Simulation summary

PBEsol gives Bi4Si3O12 (space group I-43d) (-0.8% uniaxial strain along [001]) a density ρ of 6.840 g/cm^3, an average nearest-neighbor distance of 1.756 Å, a shortest Bi–neighbor distance in the first coordination shell of 2.188 Å, a longest Bi–neighbour distance in the first coordination sphere of 2.196 Å and an average lateral strain of 0.140 %. Experimentally, unstrained Bi4Si3O12 (eulytite, I-43d) has a density of 6.6 g/cm³ (298 K).
PET-OMat-S (machine-learned potential) predicts that Co3Ni3Sn4S4 (space group Cm) (+1.6% biaxial strain in the (001) plane) has an E_strain of 3.484 meV/atom and an average in-plane stress (tensile positive) of 2.090 GPa.
PBE0 predicts that SiGe (space group P3m1, No. 156) has a calculated energy band gap of 1.7 eV. Measurements on Si0.5Ge0.5 (alloy, amorphous) find an optical gap of 1.43 eV (film, hydrogenated a-Si,Ge:H, about 50 at.% Ge, magnetron sputtered, Tauc plot).
PBEsol predicts that HfTi3O8 (space group C222, No. 21) ((001) plane strained biaxially by -1%) has a longest Ti–neighbour distance in the first coordination sphere of 2.038 Å and a strain perpendicular to the (001) plane of 1.150 %.
revPBE gives CrFe2CoNi8 (space group P4/mmm, No. 123) (remark: doubtful: it includes the strain energy of another functional's geometry) an enthalpy of formation of 0.0 eV per atom.
rev-vdW-DF2 predicts that HfSSe (space group P2/m, No. 10) ((100) plane strained biaxially by +3%) has an atomic volume of 25 A^3/atom.
B3LYP predicts that Bi6TeSe5 (space group P3m1) has a calculated minimum direct band gap of 0.475 eV.
LDA predicts that antifluorite K2Te has a calculated energy band gap of 1.9 eV.
PBE predicts that Pb2SSe (space group R-3m, No. 166) has a C33 of 74.15 GPa, a C44 of 41.23 GPa, a Poisson's ratio νH in the Hill approximation of 0.259, a longitudinal acoustic velocity (polycrystalline average) of 3.386 km s⁻¹, a transverse acoustic velocity vT in polycrystalline form of 1.931 km s⁻¹ and a Debye temperature from elastic constants of 209.0 K.
PBE gives Na2GeO3 (space group Cmc21) (+1.5% biaxial strain in the (001) plane) an atomic volume of 15 A^3/atom. Experiment gives unstrained Na2GeO3 (Cmc21) a volume of 13.83 Å³/atom (diffraction).
PBE predicts that PdNiGe2 (space group P2_1/m, No. 11) has an atomic volume of 15 A^3/atom.
PBEsol gives Fe3CoB4 (space group Pm, No. 6) (-1% axial strain in the [001] direction) an atomic volume of 8 A^3/atom.
GW (G₀W₀@PBE) predicts that YScAlN3 (space group P3m1) has a calculated energy band gap of 1.0 eV.
MACE-MPA-0 (machine-learned potential) predicts that Mg3ZnO4 (space group Cmmm, No. 65) has a bulk modulus B of 154 GPa.
SevenNet-l3i5 (machine-learned potential) gives marcasite-type RuAs2 (space group Pnnm) an atomic volume of 17 A^3/atom. In experiments on RuAs2 (Pnnm), the volume is 16.61 Å³/atom (diffraction).
PBE+D3(BJ) predicts that AlB5N6 (space group P-62m, No. 189) (at a pressure of 1.5 GPa) has a mh* (harmonic average over directions) of 0.885 m0.
r2SCAN predicts that SrPt2 (space group Fd-3m) has a lowest zone-centre optic mode frequency (negative when imaginary) of 84.72 cm⁻¹.
HSE06@PBE predicts that cubic LaAlO3 (space group Pm-3m, No. 221) (+1.6% strain along the [111] axis, no transverse cell relaxation) has a calculated energy band gap of 5.1 eV. In experiments on unstrained LaAlO3 (perovskite), the band gap is 5.6 eV (d-state bandgap).
HSE06@PBE gives In2GaAlS6 (space group P-6m2, No. 187) (at a pressure of 3 GPa) a calculated energy band gap of 1.3 eV.
revPBE gives Y2Sc2GaN5 (space group Cm, No. 8) (remark: doubtful: it includes the strain energy of another functional's geometry) an enthalpy of formation of -1.4 eV per atom.
PBEsol gives Ba2TiSnO6 (space group P4/mmm) an atomic volume of 13 A^3/atom.
MACE-MPA-0+D3(BJ) (machine-learned potential) gives In4NP3 (space group R3m, No. 160) an atomic volume of 23 A^3/atom.
PBE+D3(BJ) gives GeSSe (space group P3m1, No. 156) an enthalpy of formation of -0.2 eV per atom.
PET-OMat-S (machine-learned potential) predicts that ScAlO3 (space group C2/m) (+3% biaxial strain in the (001) plane) has an atomic volume of 12 A^3/atom. Experiment gives unstrained ScAlO3 (Pnma) a volume of 9.30 Å³/atom (283 K, diffraction).
HSE06 gives 1T-LiVS2 (remark: not the ground state) a maximum site-projected spin moment of 1.760 μ_B.
PBE gives Sc2YInO6 (space group Cm, No. 8) a calculated minimum direct band gap of 3.429 eV.
PBE gives HfWO5 (space group Pmn2_1, No. 31) a calculated energy band gap of 1.0 eV.
PBEsol gives Sr2OI2 (space group Cmmm) an enthalpy of formation of -2.1 eV per atom.
PBE predicts that LiZr2NiIn (space group Cmmm, No. 65) has an a-axis lattice constant of 10.13 Å, a lattice parameter b of 10.43 Å, a c of 3.505 Å, a density ρ of 6.512 g/cm^3 and an average nearest-neighbor distance of 2.639 Å.
MACE-MPA-0 (machine-learned potential) gives Ga6O (space group R-3m, No. 166) a lowest zone-centre optic mode frequency (negative when imaginary) of 63.56 cm⁻¹.
SevenNet-l3i5 (machine-learned potential) gives 4H-ZnS an enthalpy of formation of -0.8 eV per atom. Experimentally, ZnS (zinc blende, F-43m) has a formation enthalpy of -203 kJ/mol (298 K).
PBE+U gives BaLa3Ni2O8 (space group Amm2, No. 38) a magnetization M of 0.2 μ_B/atom.